First-principles data

r2SCAN meta-GGA gives hexagonal Sc3IrAl3Si2 [P-62m, No. 189] an interband ε2 at 0.5 eV of 13, an interband ε2 at 0.75 eV of 7.3, an interband ε2 at 1 eV of 12, an interband ε2 at 1.25 eV of 24, an interband ε2 at 1.5 eV of 20 and an interband ε2 at 2 eV of 22. r2SCAN meta-GGA gives hexagonal YbCuBi [P6_3mc, No. 186] a small-sphere absorption in water over the 400–700 nm range of 8.4 μm²/μm³ and a small-sphere absorption in water over the 700–1350 nm range of 4.5 μm²/μm³. r2SCAN meta-GGA predicts that monoclinic WCoNi4 [C2/m, No. 12] has a density of states at the Fermi energy of 0.61 per eV per atom. r2SCAN meta-GGA gives tetragonal Sc2RuGaC [P4/mmm, No. 123] an avg. Bader vol. (Sc) of 10.8 Å^3, an avg. Bader vol. (Ru) of 20.9 Å^3, an avg. Bader vol. (Ga) of 24.8 Å^3 and an avg. Bader vol. (C) of 11.8 Å^3. r2SCAN meta-GGA gives MgVRh2 [P4/mmm] a per-atom electron population of the occupied V(3d) states of 3.7, a vanadium 3d band centre (filled states only, Fermi level at zero) of -2.51 eV, a per-atom electron population of the occupied Rh(4d) states of 8.5 and a rhodium 4d band centre (filled states only, Fermi level at zero) of -3.07 eV. r2SCAN meta-GGA gives Ni8Ru [I4/mmm] a total magnetic moment per atom of 0.87 μ_B/atom. Experimentally, Cs3Sb (alloy, Fd-3m) has a band gap of 1.6 eV (300 K). Experimentally, Cs3Sb (phase not stated) has a band gap of 1.6 eV (direct). HSE06 hybrid DFT gives hexagonal cesium antimonide [P6_3/mmc, No. 194] a theoretical minimum direct energy gap of 0.84 eV, a theoretical E_gap with SO coupling of 0.56 eV and a theoretical lowest direct energy gap with spin–orbit effects of 0.76 eV. r2SCAN meta-GGA predicts that CsCl-type CuBe has an interband ε2 at 0.5 eV of 21, an interband ε2 at 0.75 eV of 4.4, an interband ε2 at 1 eV of 1.7, an interband ε2 at 1.25 eV of 0.92, an interband ε2 at 1.5 eV of 0.56 and an interband ε2 at 2 eV of 0.27.